DFT results

Calculations on a neutral silicon monovacancy in disilicon dinitride oxide (Cmc2_1) (30-atom cell) with WC yield a computed maximum gap around the Fermi energy of 4.356 eV and a computed highest occupied to lowest unoccupied eigenvalue gap of 0.139 eV.

With LDA, we obtain for In2BAlN4 (I-4) a computed maximum gap around the Fermi energy of 1.486 eV and a computed highest occupied to lowest unoccupied eigenvalue gap of 1.486 eV.

Calculations on greenockite (cadmium sulfide) with PBEsol yield a computed maximum gap around the Fermi energy of 1.064 eV and a computed highest occupied to lowest unoccupied eigenvalue gap of 1.064 eV. Experimentally, CdS (P63mc) has a band gap of 2.4 eV (greenockite).

With HSE06, we obtain for substitutional iodine on the sulfur site in Mo2SSe2Te (P3m1) (1 in 4) a computed maximum gap around the Fermi energy of 0.559 eV, a computed highest occupied to lowest unoccupied eigenvalue gap of 0.000 eV and a largest single-site spin moment (m_max) of 0.307 Bohr magnetons.

Calculations on a neutral O interstitial in HfZnO3 (R32) (40-atom cell) with HSE06@PBE yield a computed maximum gap around the Fermi energy of 5.426 eV and a computed highest occupied to lowest unoccupied eigenvalue gap of 5.426 eV.

With mBJ, we obtain for substitutional indium on the germanium site (site 1 of 2) in GeSi2N4 (Pm) (1 in 4) a computed maximum gap around the Fermi energy of 4.343 eV and a computed highest occupied to lowest unoccupied eigenvalue gap of 0.000 eV.

With HSE06@PBE, we obtain for a two-dimensional structure of BiSb3SeTe5 a computed maximum gap around the Fermi energy of 0.966 eV and a computed highest occupied to lowest unoccupied eigenvalue gap of 0.966 eV.

With HSE06, we obtain for a two-dimensional structure of hafnium diselenide a computed maximum gap around the Fermi energy of 1.168 eV and a computed highest occupied to lowest unoccupied eigenvalue gap of 1.168 eV.

With MS2, we obtain for substitutional chlorine on the sulfur site in a sheet of molybdenum disulfide (12.5% Cl) (remark: doubtful: the moment doesn't fit the electron count, so bands are partly filled on this k-mesh) a computed maximum gap around the Fermi energy of 1.106 eV and a computed highest occupied to lowest unoccupied eigenvalue gap of 0.000 eV.

Calculations on a neutral O vacancy (site 1 of 8) in Mg2GaAl3O8 (Cm) (28-atom cell) with PBE0@PBE (remark: doubtful) yield a computed maximum gap around the Fermi energy of 2.846 eV.

With LDA, we obtain for a neutral selenium-on-tin antisite defect (site 2 of 4) in Sn4S5Se3 (P3m1) (36-atom cell) a computed maximum gap around the Fermi energy of 0.464 eV and a computed highest occupied to lowest unoccupied eigenvalue gap of 0.464 eV. Experimentally, undoped SnS1.25Se0.75 (alloy, P-3m1) has an optical gap of 1.71 eV (300 K, piezoreflectance).

Calculations on Cd substituting for In in InGaAl2O6 (R3) (1 in 4) with PBE yield a computed maximum gap around the Fermi energy of 2.735 eV and a computed highest occupied to lowest unoccupied eigenvalue gap of 0.000 eV.

Calculations on a neutral Mn-on-Ti antisite in Ti3MnO8 (P63mc) (24-atom cell) with HSE03 yield a computed maximum gap around the Fermi energy of 2.753 eV, a computed highest occupied to lowest unoccupied eigenvalue gap of 2.753 eV, a net μ_spin per cell of 9 Bohr magnetons and a largest single-site spin moment (m_max) of 3.105 Bohr magnetons.

With LAK, we obtain for InGaAsSb (R3m) a computed maximum gap around the Fermi energy of 0.254 eV and a computed highest occupied to lowest unoccupied eigenvalue gap of 0.254 eV.

With PBE+D3(BJ), we obtain for Au substituting for Mg in rutile MgF2 (P42/mnm) (1 in 8) a computed maximum gap around the Fermi energy of 2.219 eV and a computed highest occupied to lowest unoccupied eigenvalue gap of 0.598 eV. Experimentally, undoped MgF2 (P42/mnm) has a band gap of 12.4 eV (reflectance).

With HSE06, we obtain for GaAl3N4 (Cm) a computed maximum gap around the Fermi energy of 4.702 eV and a computed highest occupied to lowest unoccupied eigenvalue gap of 4.702 eV. In the lab, GaAl3N4 (alloy, P63mc) shows a band gap of 5.2 eV (film, doped, 295 K, photoluminescence).

With B3LYP, we obtain for substitutional boron on the silicon site in alpha-quartz silica (P3_121) (11.1% B) a computed maximum gap around the Fermi energy of 6.219 eV, a computed highest occupied to lowest unoccupied eigenvalue gap of 1.109 eV, a net μ_spin per cell of 1 Bohr magnetons and a largest single-site spin moment (m_max) of 0.314 Bohr magnetons. In the lab, undoped SiO2 (quartz, P3121) shows a band gap of 9.0 eV (approximate).

Calculations on a neutral native tungsten interstitial in W2Mo2S5Se3 (P3m1) (48-atom cell) with LDA (remark: doubtful: the cells may differ in a second way, such as a distortion that only some of them made, so their differences needn't come from the stated change) yield a computed maximum gap around the Fermi energy of 0.207 eV.

With LDA, we obtain for Sc substituting for Ga in wurtzite GaAs (P63mc) (1 in 24) a computed maximum gap around the Fermi energy of 0.420 eV and a computed highest occupied to lowest unoccupied eigenvalue gap of 0.420 eV. When GaAs (phase not stated) is measured, the band gap is 1.42 eV (approximate, undoped).

Calculations on a neutral O vacancy (next to 2 Zr) in Pb2ZrTiO6 (Pm) (30-atom cell) with B3LYP (remark: doubtful) yield a computed maximum gap around the Fermi energy of 1.859 eV.

Calculations on zinc-blende ZnS (F-43m) with LDA yield a computed maximum gap around the Fermi energy of 2.058 eV and a computed highest occupied to lowest unoccupied eigenvalue gap of 2.058 eV. Experimentally, it has a band gap of 3.84 eV (β, zincblende).

Calculations on a neutral Al vacancy (next to 3 C and 2 O) in Al2CO (P-6m2) (32-atom cell) with WC yield a computed maximum gap around the Fermi energy of 0.856 eV and a computed highest occupied to lowest unoccupied eigenvalue gap of 0.000 eV.

With AM05, we obtain for substitutional niobium on the titanium site (site 2 of 2) in orthorhombic lanthanum dititanate (Cmc2_1) (1 in 8) a computed maximum gap around the Fermi energy of 2.670 eV and a computed highest occupied to lowest unoccupied eigenvalue gap of 0.000 eV. As measured, undoped La2Ti2O7 (P21) has an optical gap of 4.0 eV.

Calculations on GeSi2 (P-1) with HSE06@PBE yield a computed maximum gap around the Fermi energy of 1.080 eV and a computed highest occupied to lowest unoccupied eigenvalue gap of 1.080 eV.

With AM05, we obtain for Na2CdSiO4 (C2221) a computed maximum gap around the Fermi energy of 2.567 eV and a computed highest occupied to lowest unoccupied eigenvalue gap of 2.567 eV.

Calculations on GaAl4N5 (R3m) with B3LYP yield a computed maximum gap around the Fermi energy of 4.811 eV and a computed highest occupied to lowest unoccupied eigenvalue gap of 4.811 eV.

With HSE06@PBE, we obtain for In3Ga4P7 (P1) a computed maximum gap around the Fermi energy of 1.945 eV and a computed highest occupied to lowest unoccupied eigenvalue gap of 1.945 eV.

Calculations on Cr substituting for Mo in a sheet of WMoO4 (1 in 6) with AM05 (remark: doubtful) yield a computed maximum gap around the Fermi energy of 0.924 eV and a computed highest occupied to lowest unoccupied eigenvalue gap of 0.924 eV.

Calculations on YLuO3 (P3m1) with PBE yield a computed maximum gap around the Fermi energy of 4.262 eV and a computed highest occupied to lowest unoccupied eigenvalue gap of 4.262 eV.

Calculations on Zn2SSe (P3m1) (under +3% of biaxial strain in the (0001) plane) with PBE yield a computed maximum gap around the Fermi energy of 1.314 eV and a computed highest occupied to lowest unoccupied eigenvalue gap of 1.314 eV.

Calculations on a neutral native phosphorus interstitial in AlBNP (R3m) (28-atom cell) with B3LYP yield a computed maximum gap around the Fermi energy of 0.811 eV and a computed highest occupied to lowest unoccupied eigenvalue gap of 0.000 eV.

Calculations on ScZnInO4 (R3m) with LDA yield a computed maximum gap around the Fermi energy of 1.878 eV and a computed highest occupied to lowest unoccupied eigenvalue gap of 1.878 eV.